{"formula": "full-Heusler FeCo2In", "case": "+1.5% biaxial strain parallel to (001)", "xc": "PBE", "total magnetic moment per atom [μB/atom]": 1.30}
{"formula": "VMoO5", "sg": "P4/n", "case": "biaxially strained by +2.4% in the (001) plane, cell otherwise fixed", "xc": "HSE06", "total magnetic moment per atom [μB/atom]": 0.14}
{"formula": "Sr3CoPtO6", "sg": "Cc", "xc": "PBE+U", "total magnetic moment per atom [μB/atom]": 0.27}
{"formula": "Fe2PtPdNi8", "sg": "P2/m", "xc": "LDA", "total magnetic moment per atom [μB/atom]": 0.95}
{"formula": "FeCo2Ni", "sg": "P4/mmm", "xc": "LAK", "total magnetic moment per atom [μB/atom]": 1.79}
{"formula": "MoAl2", "sg": "Fm-3m", "xc": "PBE", "remark": "doubtful", "total magnetic moment per atom [μB/atom]": 0.39}
{"formula": "Co3Pt2Ni3", "sg": "P-4m2", "case": "-2% biaxial strain parallel to (001)", "xc": "PBEsol", "total magnetic moment per atom [μB/atom]": 0.97}
{"formula": "MnFeCoSn", "sg": "F-43m", "case": "on the lattice of MnFeCoGa", "xc": "optB88-vdW", "total magnetic moment per atom [μB/atom]": 1.01, "lab value": "unstrained MnFeCoSn (alloy, F-43m): saturation moment per atom = 1.01 μB (SQUID magnetometry)"}
{"formula": "CuMnSb", "sg": "I-4m2", "case": "-1.5% uniaxial strain along [100]", "xc": "revTPSS", "total magnetic moment per atom [μB/atom]": 0.00}
{"formula": "CoSe", "sg": "Cmcm", "case": "+2% biaxial strain parallel to (001)", "xc": "RPBE", "total magnetic moment per atom [μB/atom]": 0.00}
{"formula": "CrTi6C4Nb", "sg": "P-6m2", "xc": "r2SCAN", "total magnetic moment per atom [μB/atom]": 0.19}
{"formula": "Ca2CuNi2O5", "sg": "Cmmm", "xc": "r2SCAN", "total magnetic moment per atom [μB/atom]": 0.00}
{"formula": "Ba5Co17Si8", "sg": "Amm2", "xc": "PBE", "total magnetic moment per atom [μB/atom]": 0.37}
{"formula": "TaCrC2", "sg": "R-3m", "xc": "PBE", "total magnetic moment per atom [μB/atom]": 0.41}
{"formula": "Hf2TiVO8", "sg": "P-42m", "xc": "PBE", "total magnetic moment per atom [μB/atom]": 0.08}
{"formula": "Cr3Hf2ZrN6", "sg": "Amm2", "xc": "PBE", "total magnetic moment per atom [μB/atom]": 0.67}
{"formula": "MgMnSeTe", "sg": "Pm", "xc": "PBE", "total magnetic moment per atom [μB/atom]": 0.00}
{"formula": "Pb2FeNbO6", "sg": "Fm-3m", "case": "spins alternating (001) planes", "xc": "PBEsol", "total magnetic moment per atom [μB/atom]": 0.00}
{"formula": "CeAsO4", "sg": "I41/a", "case": "in the unit cell of SmAsO4", "xc": "r2SCAN", "total magnetic moment per atom [μB/atom]": 0.17}
{"formula": "Ca3Co6NiB2", "sg": "R-3m", "xc": "PBE", "total magnetic moment per atom [μB/atom]": 0.39}
{"formula": "MnFePt2", "sg": "Pmmm", "xc": "PBEsol", "total magnetic moment per atom [μB/atom]": 0.00}
{"formula": "Mn6SnBi", "sg": "P-6m2", "case": "-3% biaxial strain parallel to (11-20)", "xc": "r2SCAN", "total magnetic moment per atom [μB/atom]": 1.64}
{"formula": "Fe5Pt2Ni4Ag", "sg": "Pmm2", "case": "+2.25% shear strain between [010] and [001]", "xc": "PBEsol", "total magnetic moment per atom [μB/atom]": 1.38}
{"formula": "CdCl2-type NiCl2", "case": "4.5 GPa", "xc": "r2SCAN", "total magnetic moment per atom [μB/atom]": 0.67}